formula  symmetry  system  method  remark  highest phonon wavenumber at q = 0 (without LO–TO splitting) [cm-1]  observed
PdNiIn  P4/nmm  -  HSE06  without LO-TO splitting  223  -
InGa2AlSb4  P-42m  -  optB88-vdW  without LO-TO splitting  288  -
Ir₄PdAuZn₆  I4/mmm  -  PET-MAD-S 1.6 (machine-learned potential)  without LO-TO splitting  230  -
TaNiGe  Pnma  -  PET-OMAD-S (machine-learned potential)  without LO-TO splitting  301  -
CsVOBr3Cl  P1  -  rVV10  without LO-TO splitting  994  -
ordered Ge₀.₆₂₅Si₀.₃₇₅  P-43m  -  r2SCAN  without LO-TO splitting  408  -
AgSn4  Ccce  -  r2SCAN  without LO-TO splitting  136  -
BaAu₂Ga₂  I4/mmm  uniaxial [001] strain of +2.25%  HSE06  without LO-TO splitting  159  -
hexagonal ZnTe  P6₃mc  -  PBEsol+D3(BJ)  without LO-TO splitting  201  ZnTe (zinc blende, F-43m): highest zone-centre phonon = 177 cm⁻¹ (single crystal, 300 K, off-resonance Raman)
Ag₄Al  Immm  under 15 GPa pressure  EAM (force field)  without LO-TO splitting  296  -
Ge₆S₂SeTe₃  C2/m  -  PET-MAD-S 1.6 (machine-learned potential)  without LO-TO splitting  175  -
TiNbAl₆  P4/mmm  -  PBEsol  without LO-TO splitting  357  -
Mg4BiAsN6  Cm  -  PET-OMat-S+D3(BJ) (machine-learned potential)  without LO-TO splitting  760  -
2H-CrS₂  -  shear strain of +1.8% between the [11-20] and [0001] directions  r2SCAN+D3(BJ)  without LO-TO splitting  523  -
1T-TaS2  P-3m1  -  LDA  without LO-TO splitting  385  TaS2 (2H, P63/mmc): highest zone-centre phonon = 404 cm⁻¹ (single crystal, 300 K, Raman spectroscopy)
WZ GaAs  -  -  Tersoff (force field)  without LO-TO splitting  349  GaAs (P63mc): highest zone-centre phonon = 267 cm⁻¹ (nanostructure, Raman scattering at room temperature)
Mg2GeO4  Imma  on the lattice of Mg2SiO4  SevenNet-l3i5 (machine-learned potential)  without LO-TO splitting  790  unstrained Mg2GeO4 (Fd-3m): highest zone-centre phonon = 777 cm⁻¹ (powder, Raman)
MgAu₆In  P-6m2  -  PET-OMAD-S (machine-learned potential)  without LO-TO splitting  217  -
Sr₂SeS₂  C2/m  -  PET-MAD-S 1.6 (machine-learned potential)  without LO-TO splitting  242  -
Tl₂PdHgCl₆  C2/m  -  PBEsol  without LO-TO splitting  352  -
Ca₂Al₂Se₅  P-3m1  +1.5% biaxial strain parallel to (0001)  MACE-MPA-0+D3(BJ) (machine-learned potential)  without LO-TO splitting  437  -
In3AlAs4  P3m1  +0.75% biaxial strain in the (0001) plane  r2SCAN  without LO-TO splitting  351  -
Mg3ZnSi2O8  Cm  +3% uniaxial strain along [001], other dimensions held  HSE06  without LO-TO splitting  847  -
CuSnAs₂  I-42d  -  LDA  without LO-TO splitting  255  -